First-principles data

[PBE+D3] γ-germanium nitride (remark: doubtful: it includes the strain energy of another functional's geometry): energy relative to the P31c phase = 64.95 meV/atom
[PET-OMAD-S (machine-learned potential)] cupric oxide, sheet: average in-plane Young's modulus of the sheet = 149.8 N/m
[PBE] Al2InGaO6 [P-3m1, No. 164], -0.8% isotropic strain within the (0001) plane: strain energy = 1.743 meV/atom, average in-plane stress (tensile positive) = -3.112 GPa
[PBE+D3(BJ)] Hf3S4Se2 [Cm, No. 8]: minimum first-shell distance around S = 2.522 Å, first-shell S bond distance (max.) = 2.548 Å
[LDA] Ge7C [C2/m], +2.25% biaxial strain in the (001) plane: volume = 20.3 Å³/atom
[r²SCAN+SOC] HfTi2N3 [P2/m, No. 10]: volume = 10.3 Å³/atom
[PBE] Ta3Ge2Si4 [C2], +2% uniaxial strain along [100], other dimensions held: mean nearest-neighbor separation = 2.607 Å, minimum first-shell distance around Ta = 2.629 Å, first-shell Ta bond distance (max.) = 3.308 Å
[LDA] Sr2ZrSnO6 [P4/mmm]: volume = 13.4 Å³/atom
[PBEsol+U] NaCrSe2 [R-3m], +1.5% uniaxial strain along [1-100]: volume = 20.9 Å³/atom; vs experiment: unstrained NaCrSe2 (R-3m): volume = 20.34 Å³/atom (4 K, diffraction)
[PBEsol] Fe6CoPdNi2 [P4mm, No. 99]: length of lattice vector a = 2.640 Å, length of lattice vector c = 16.42 Å, ρ = 8.967 g/cm^3, mean nearest-neighbor separation = 2.462 Å
[PBE] SrAl6HfO12 [C2, No. 5], -0.75% isotropic strain within the (001) plane: volume = 12.6 Å³/atom
[PBEsol] MgCoO2 [R-3m, No. 166]: N(EF) = 0.678 states/eV per atom, Fermi-surface average of vF = 1.430 10⁵ m/s, spin polarisation of the electronic states near the Fermi level = -100 %, largest atomic spin magnetic moment = 2.501 μB
[PBE] Ta3C2 [P63/mmc] (remark: without LO-TO splitting): top zone-centre optical mode = 631 cm⁻¹
[r²SCAN] Zr4VCr2N7 [C2/m, No. 12], in the Nb4VCr2N7 lattice: density of electronic states g(E) within roughly 0.4 eV on either side of the Fermi level = 0.319 states/eV per atom, spin polarisation of the electronic states near the Fermi level = 19.42 %, largest atomic spin magnetic moment = 2.231 μB
[SevenNet-0 (machine-learned potential)] Sc4InN5 [R-3m, No. 166]: volume = 11.7 Å³/atom
[PBEsol] In5Al3N8 [C2/m, No. 12], -0.5% isotropic strain within the (010) plane: electron effective mass m* = 0.16 m_0
[PET-OMat-S+D3(BJ) (machine-learned potential)] ScSbTe3, sheet: average in-plane Young's modulus of the sheet = 54.56 N/m
[PBE] Hf2CuAl [P3m1, No. 156]: density of electronic states g(E) within roughly 0.2 eV on either side of the Fermi level = 0.640 states/eV per atom, Fermi-surface average of vF = 3.235 10⁵ m/s, directionally averaged bare plasma frequency = 3.425 eV, ab-plane unscreened plasma frequency = 3.785 eV, ħω_p,c = 2.554 eV, ρ0λ averaged over transport directions = 15.99 10⁻¹⁶ Ω m²
[LDA] MnPtAgGe [F-43m, No. 216]: volume = 14.8 Å³/atom
[SCAN] calcium titanate [P4mm, No. 99]: calculated band gap Eg = 2.75 eV; vs experiment: CaTiO3 (Pnma): band gap = 3.2 eV (powder, 295 K, UV-vis absorption)
[PBEsol] YPt2 [Fd-3m]: calculated band gap Eg = 0.00 eV; vs experiment: band gap = 0 eV (C15, a metal, no gap)
[r²SCAN] ScGe2TaO6 [Fm-3m, No. 225], under 1.5 GPa pressure (remark: doubtful): hole effective mass (harmonic mean over directions) = 1.573 m_0
[WC] NaFeHf2O6 [Amm2] (remark: not the ground state): largest atomic spin magnetic moment = 3.853 μB
[HSE06@PBE] BeCl2 [P-3m1]: calculated band gap Eg = 7.18 eV